Task: estimate the LDA result for monoclinic Ni2CuAu5 [P2/m, No. 10].
Answer: density 16.77 g/cm³, mean distance to the nearest neighbour 2.632 Å, lattice constant a 4.761 Å, lattice constant b 2.801 Å, lattice constant c 8.828 Å and β of the conventional cell 101.3 °

Task: estimate the PBE result for orthorhombic Ga2AlAsSb2(1 0 0) [Imm2, No. 44] (film thickness 8.5 Å).
Answer: electron affinity 4.13 eV

Q: What does r2SCAN+D3(BJ) give for the (110) surface of Li2ClF [P4/mmm] (11.9 Å film) (remark: doubtful: it includes the strain energy of another functional's geometry)?
A: The surface energy is 0.09 J/m².

Task: estimate the PBE result for Ge substituting for Si (next to 3 Co and 6 Ti) in TiCoSi [P-62m] (11.1% Ge).
Answer: lattice constant a 6.045 Å, lattice constant c 3.711 Å, mean distance from the doped site to its 9 nearest neighbours 2.535 Å and change in volume per atom 0.639 %

Q: What does PBE give for monoclinic FeMoGe2(0 0 1) [P2_1, No. 4] (film thickness 9.8 Å)?
A: The theoretical band gap is 0.00 eV.

Task: estimate the optB88-vdW result for tetragonal Bi2O2Se(1 0 1) [I4/mmm, No. 139] (film thickness 11.1 Å).
Answer: electron affinity 3.34 eV

Q: What does PBE+D3(BJ) give for a free-standing 2D crystal of monoclinic CuNi2I6 [C2/m, No. 12] (layer count 1) (remark: not the ground state)?
A: The mean distance to the nearest neighbour is 2.696 Å, the height between the outermost atoms is 3.309 Å, the lattice constant a is 3.835 Å and the lattice constant b is 20.44 Å.

Q: What does PBE give for the neutral point defect Co_i in orthorhombic IrCoNiSi6 [Imm2, No. 44] (36-atom supercell)?
A: The density of states within about 0.4 eV of the Fermi level is 0.245 states/eV per atom.

Q: What does PBE give for the (100) surface of TiSiO4 [Cmmm] (9.5 Å film)?
A: The ionization potential is 7.45 eV.

Q: What does PBEsol give for the (010) surface of NbMo5 [Cmmm] (4.5 Å film)?
A: The density of states within about 0.2 eV of the Fermi level is 1.047 states/eV per atom.

Task: estimate the MACE-MPA-0 (machine-learned potential) result for monoclinic TiGeSi(0 0 1) [C2/c, No. 15] (film thickness 8.6 Å).
Answer: surface energy 1.48 J/m²

Task: estimate the PBE+D3(BJ) result for LaLuAl2O6 [R3] (remark: doubtful).
Answer: hole mass (harmonic mean over directions) 1.700 m_e

Q: What does PBE+D3(BJ) give for epsilon-InSe?
A: The volume is 29.0 Å³ per atom.

Q: What does LDA give for tetragonal PtCoGeSi [P4mm, No. 99]?
A: The mean Fermi velocity is 3.393 10⁵ m/s.

Task: estimate the PET-MAD-S 1.6+D3(BJ) (machine-learned potential) result for cubic HgTe [F-43m, No. 216].
Answer: volume 34.9 Å³ per atom
In the lab, it shows a volume of 34.01 Å³/atom (diffraction).

Q: What does r2SCAN give for the neutral point defect Na_i in orthorhombic Na3Ag2Cl5 [Immm, No. 71] (30-atom cell, μi = μi(pure element))?
A: The defect formation energy is 0.01 eV.